DFT results

At the vdW-DF-C09 level, a neutral vacant Fe site (VFe) in La2Fe2GeSi (space group No. 99) (relative to the pure elements, supercell of 24 atoms) (remark: doubtful: it includes the strain energy of another functional's geometry) shows a defect formation energy of 1.1 eV.
According to r2SCAN+D3(BJ)-ATM, SrSnO3 (space group No. 167) has a volume of 13 Å³/atom. Experiment gives SrSnO3 (Pnma) a volume of 13.13 Å³/atom (diffraction).
According to r²SCAN, a thin film exposing the (100) face of PdGa3 (thickness of about 8 Å, with substitution of the outermost Ga by Cd) has a density of states within about 0.2 eV of the Fermi level of 0.395 states/eV per atom.
According to r²SCAN, Ni substituting for Pt in MgPt2Ga (space group P4/mmm) (1 in 16) has a substitution energy of 1.0 eV.
At the AM05 level, Pd replacing Si (PdSi) in Hf3Si2 (space group No. 127) (substituted fraction x = 1/12) (remark: doubtful: it includes the strain energy of another functional's geometry) shows a substitution energy of 1.4 eV.
According to LDA+SOC, the (1 1 1) surface plane of RhIn2 (space group No. 225) (slab thickness = 3.6 Å) (remark: doubtful) has a density of states within about 0.2 eV of the Fermi level of 0.635 states/eV per atom.
According to r²SCAN, FePd4CoPt3 (space group Cm) has a net moment of 0.8 μB/atom.
According to r²SCAN, Au replacing Co (AuCo) (site 3 of 3) in Co4Ni3Ag (space group No. 115) (substituted fraction x = 1/16) has a lattice constant a of 3.634 Å, a lattice constant c of 7.087 Å, a mean distance from the doped site to its 12 nearest neighbours of 2.627 Å and a change in volume per atom of 2.010 %.